{"formula": "CoNiAs2", "sg": "P-3m1", "xc": "vdW-DF2", "remark": "without LO-TO splitting", "maximum zone-center phonon frequency (no LO-TO splitting) [cm-1]": 244}
{"formula": "Al4P3As", "sg": "Amm2", "xc": "PET-OMat-S (machine-learned potential)", "remark": "without LO-TO splitting", "maximum zone-center phonon frequency (no LO-TO splitting) [cm-1]": 418}
{"formula": "wurtzite carborundum", "xc": "MACE-MPA-0 (machine-learned potential)", "remark": "without LO-TO splitting", "maximum zone-center phonon frequency (no LO-TO splitting) [cm-1]": 835, "observed": "SiC (3-layer polytype, F-43m): highest zone-centre phonon 795 cm⁻¹ (Raman)"}
{"formula": "Ga3AlAs4", "sg": "P3m1", "xc": "r2SCAN", "remark": "without LO-TO splitting", "maximum zone-center phonon frequency (no LO-TO splitting) [cm-1]": 371}
{"formula": "copper(II) oxide (CuO)", "sg": "P4_2/mmc", "xc": "AM05", "remark": "without LO-TO splitting", "maximum zone-center phonon frequency (no LO-TO splitting) [cm-1]": 548, "observed": "CuO (monoclinic (tenorite), C2/c): highest zone-centre phonon 625 cm⁻¹ (powder, 300 K, Raman spectroscopy)"}
{"formula": "Ni2ZnC", "sg": "Fm-3m", "xc": "PET-OMat-S (machine-learned potential)", "remark": "without LO-TO splitting", "maximum zone-center phonon frequency (no LO-TO splitting) [cm-1]": 271}
{"formula": "Mg2Al5", "sg": "I4/mmm", "xc": "SevenNet-l3i5 (machine-learned potential)", "remark": "without LO-TO splitting", "maximum zone-center phonon frequency (no LO-TO splitting) [cm-1]": 233}
{"formula": "boron monophosphide (BP)", "sg": "P-6m2", "case": "+1% biaxial strain in the (0001) plane", "xc": "rev-vdW-DF2", "remark": "without LO-TO splitting", "maximum zone-center phonon frequency (no LO-TO splitting) [cm-1]": 929, "observed": "unstrained BP (zinc blende, F-43m): highest zone-centre phonon 794 cm⁻¹ (300 K, Raman scattering)"}
{"formula": "CaTi2S4", "sg": "Imma", "xc": "PET-OMat-S (machine-learned potential)", "remark": "without LO-TO splitting", "maximum zone-center phonon frequency (no LO-TO splitting) [cm-1]": 385}
{"formula": "wurtzite aluminium nitride", "sg": "P6_3mc", "case": "on the lattice of GaN", "xc": "PET-OMAD-S (machine-learned potential)", "remark": "without LO-TO splitting", "maximum zone-center phonon frequency (no LO-TO splitting) [cm-1]": 649, "observed": "AlN (F-43m): highest zone-centre phonon 646 cm⁻¹ (film, infrared spectroscopic ellipsometry)"}
{"formula": "Zn2STe", "sg": "R3m", "xc": "PBE", "remark": "without LO-TO splitting", "maximum zone-center phonon frequency (no LO-TO splitting) [cm-1]": 283}
{"formula": "zinc-blende SiGe", "case": "+1% biaxial strain in the (001) plane", "xc": "MACE-MPA-0 (machine-learned potential)", "remark": "without LO-TO splitting", "maximum zone-center phonon frequency (no LO-TO splitting) [cm-1]": 310, "observed": "Si0.5Ge0.5 (diamond-type random alloy, Fd-3m): highest zone-centre phonon 490 cm⁻¹ (film, 300 K, Raman scattering)"}
{"formula": "PbCd2SSe2", "sg": "P-3m1", "case": "+3.6% biaxial strain in the (0001) plane", "xc": "PET-MAD-S 1.6 (machine-learned potential)", "remark": "without LO-TO splitting", "maximum zone-center phonon frequency (no LO-TO splitting) [cm-1]": 204}
{"formula": "alpha-quartz silicon dioxide", "xc": "LDA", "remark": "without LO-TO splitting", "maximum zone-center phonon frequency (no LO-TO splitting) [cm-1]": 1121, "observed": "highest zone-centre phonon 1157 cm⁻¹ (1.5 K, infrared reflectivity fit)"}
{"formula": "CdHgS2", "sg": "P3m1", "xc": "LDA", "remark": "without LO-TO splitting", "maximum zone-center phonon frequency (no LO-TO splitting) [cm-1]": 320}
{"formula": "ThC12", "sg": "Fm-3m", "xc": "PBEsol", "remark": "without LO-TO splitting", "maximum zone-center phonon frequency (no LO-TO splitting) [cm-1]": 982}
{"formula": "TaVSi4", "sg": "P6_222", "xc": "PET-OMat-S (machine-learned potential)", "remark": "without LO-TO splitting", "maximum zone-center phonon frequency (no LO-TO splitting) [cm-1]": 425}
{"formula": "GeSi7", "sg": "P-4m2", "case": "-3% biaxial strain in the (001) plane, other dimensions held", "xc": "revPBE", "remark": "without LO-TO splitting", "maximum zone-center phonon frequency (no LO-TO splitting) [cm-1]": 521}
{"formula": "RuSi2", "sg": "Fm-3m", "case": "on the lattice of NiSi2", "xc": "LDA", "remark": "without LO-TO splitting", "maximum zone-center phonon frequency (no LO-TO splitting) [cm-1]": 373}
{"formula": "Sn3SiC4", "sg": "P-43m", "case": "+0.75% biaxial strain in the (001) plane", "xc": "PBEsol", "remark": "without LO-TO splitting", "maximum zone-center phonon frequency (no LO-TO splitting) [cm-1]": 683}
{"formula": "lead metastannate (PbSnO3)", "sg": "P4mm", "xc": "rev-vdW-DF2", "remark": "without LO-TO splitting", "maximum zone-center phonon frequency (no LO-TO splitting) [cm-1]": 635}
{"formula": "molybdenum(IV) selenide (MoSe2)", "case": "nanosheet, +2.4% uniaxial strain in its plane, at right angles to a shortest lattice vector, other dimensions held", "xc": "PBEsol", "remark": "without LO-TO splitting", "maximum zone-center phonon frequency (no LO-TO splitting) [cm-1]": 352}
{"formula": "InGa2P2As", "sg": "P3m1", "case": "at 4 GPa", "xc": "r2SCAN", "remark": "without LO-TO splitting", "maximum zone-center phonon frequency (no LO-TO splitting) [cm-1]": 379}
{"formula": "PdPtGaAl", "sg": "P4mm", "xc": "SevenNet-l3i5 (machine-learned potential)", "remark": "doubtful: it relaxed to a cell whose proportions differ from the given one's by over 8%; without LO-TO splitting", "maximum zone-center phonon frequency (no LO-TO splitting) [cm-1]": 291}